Within GGA-PBEsol, PbBF5 in Pmn21 is found to have a volume of 12.3 Å³/atom.
Within GGA-PBEsol, IrNiSi in P4/nmm (at 6 GPa) is found to have a volume of 11.9 Å³/atom.
Cd2SbPO6 in Cmcm (in the Mg2SbPO6 lattice) was studied in GGA-PBEsol, where its mean electron effective mass equals 0.68 m_e.
Within EAM (force field), Ti4Mo3 in Cm is found to have a lowest optical phonon at the zone centre (negative if imaginary) of 125.4 cm⁻¹.
Within GW (G0W0@r2SCAN), In7Te10 in R32 (at 3 GPa) is found to have a theoretical smallest direct gap of 1.839 eV.
Within rVV10, Ti5NbCo6 in Immm is found to have a density of states within about 0.4 eV of the Fermi level of 0.929 states/eV per atom.
Ga4NPAs2 in P-4m2 was studied in r²SCAN, where its median energy of the optical transitions equals 4.638 eV.
Ba2BiSbO6 in R-3 ((0001) biaxial strain, ε = -1%) was studied in HSE, where its volume equals 15.5 Å³/atom. In the lab, unstrained Ba2BiSbO6 (R-3) shows a volume of 15.66 Å³/atom (diffraction).
CoIn2 in Cmc21 (at 7.5 GPa) was studied in BLYP, where its density of states within about 0.2 eV of the Fermi level equals 0.603 states/eV per atom.
Co2Pt7 in P-31m was studied in EAM (force field), where its shear modulus (Hill average) equals 76.49 GPa, its Young's modulus (Hill average) equals 210.3 GPa, its elastic constant C11 equals 397.0 GPa, its elastic constant C12 equals 233.6 GPa, its elastic constant C13 equals 212.8 GPa and its elastic constant C33 equals 404.4 GPa.
Na2MnS2 in Ibam (in the Na2CoS2 lattice) was studied in PET-OMat-S (machine-learned potential), where its bulk modulus equals 27 GPa.
Within HSE, BaPdSb2 in Cmcm is found to have a volume of 28.1 Å³/atom.
Within rev-vdW-DF2, Sc2Rh4TlAl in P4/mmm is found to have a density of states within about 0.2 eV of the Fermi level of 0.234 states/eV per atom.
Within SevenNet-l3i5 (machine-learned potential), Ga4SeTe5 in Imm2 is found to have a volume of 26.7 Å³/atom.
Within r²SCAN, Co2GaGe in Fm-3m is found to have a formation energy of -0.10 eV/atom.
Within revTPSS, Pd2Au3AgIn3 in P-62m (at 5 GPa) is found to have a density of states within about 0.2 eV of the Fermi level of 0.311 states/eV per atom.
Within GGA-PBEsol, Sc2HfTiRu2Co2 in P4mm is found to have a net magnetic moment of 0.00 μB/atom.
B7N3P3As in Imm2 (at 4 GPa) was studied in HSE, where its lattice constant a equals 2.940 Å, its lattice constant b equals 2.948 Å, its lattice constant c equals 29.14 Å, its density equals 3.755 g/cm³, its mean distance to the nearest neighbour equals 1.772 Å and its shortest distance from P to its first shell of neighbours equals 1.864 Å.
Within r²SCAN, VMnPd6 in P4/mmm is found to have a formation energy of -0.34 eV/atom.
Within GGA-PBEsol, TaRu in Cmcm (in the TaCu lattice) is found to have a density of states within about 0.2 eV of the Fermi level of 1.039 states/eV per atom.
Ni2Pd4Co3In3 in P3m1 was studied in r²SCAN, where its density of states within about 0.4 eV of the Fermi level equals 0.648 states/eV per atom, its spin polarisation near the Fermi level equals -37.91 % and its largest spin moment on one atom equals 2.099 μB.
Within mBEEF, Co6BSiGe in P-6 (no spin) is found to have a density of states within about 0.2 eV of the Fermi level of 1.447 states/eV per atom.
Within HSE, NaMnAs in P4/nmm (at 4.5 GPa) (remark: doubtful: it relaxed to a cell whose proportions differ from the given one's by over 8%) is found to have a theoretical band gap of 0.00 eV.
PbSnZn2Te4 in C2/m was studied in BLYP, where its theoretical band gap equals 0.00 eV.